formula & space group & case & experiment & method & remark & maximum zone-center phonon frequency (no LO-TO splitting) [cm-1] \\
\hline
CuInO2 & R3m & - & CuInO2 (3-layer polytype, R-3m): highest zone-centre phonon = 678 cm⁻¹ (powder, Raman) & SevenNet-l3i5 (machine-learned potential) & without LO-TO splitting & 422 \\
trigonal Al3As2Sb & P3m1 & -0.5% biaxial strain in the (0001) plane & - & PBEsol & without LO-TO splitting & 375 \\
orthorhombic ordered Sc0.5Al0.5N & Pna21 & -2.25% biaxial strain in the (100) plane & - & r2SCAN & without LO-TO splitting & 767 \\
hcp Ta & P63/mmc & - & - & EAM (force field) & doubtful: it relaxed to a cell whose proportions differ from the given one's by over 8%; without LO-TO splitting & 127 \\
trigonal ordered In0.5Al0.5P & P3m1 & - & - & PBEsol & without LO-TO splitting & 410 \\
Cd2SSe & P3m1 & +3% biaxial strain in the (11-20) plane & - & MACE-MPA-0 (machine-learned potential) & without LO-TO splitting & 225 \\
cubic BaSi2 & P4132 & - & BaSi2 (orthorhombic, Pnma): highest zone-centre phonon = 486 cm⁻¹ (film, Raman microscopy) & r2SCAN & without LO-TO splitting & 351 \\
monoclinic NaAgO2 & C2/m & +4.5% shear strain between [010] and [100] & - & PBEsol & without LO-TO splitting & 580 \\
trigonal ordered Ge0.75Si0.25 & P3m1 & +1.8% shear strain between [1-100] and [0001] & - & PET-OMAD-S (machine-learned potential) & without LO-TO splitting & 387 \\
IrSi2 & Fm-3m & - & - & PBEsol & without LO-TO splitting & 317 \\
Na3As & Fm-3m & -1.5% uniaxial strain along [110] & - & optB88-vdW & without LO-TO splitting & 190 \\
tetragonal Sc2MnFeSi2 & P-4m2 & - & - & SevenNet-l3i5 (machine-learned potential) & without LO-TO splitting & 357 \\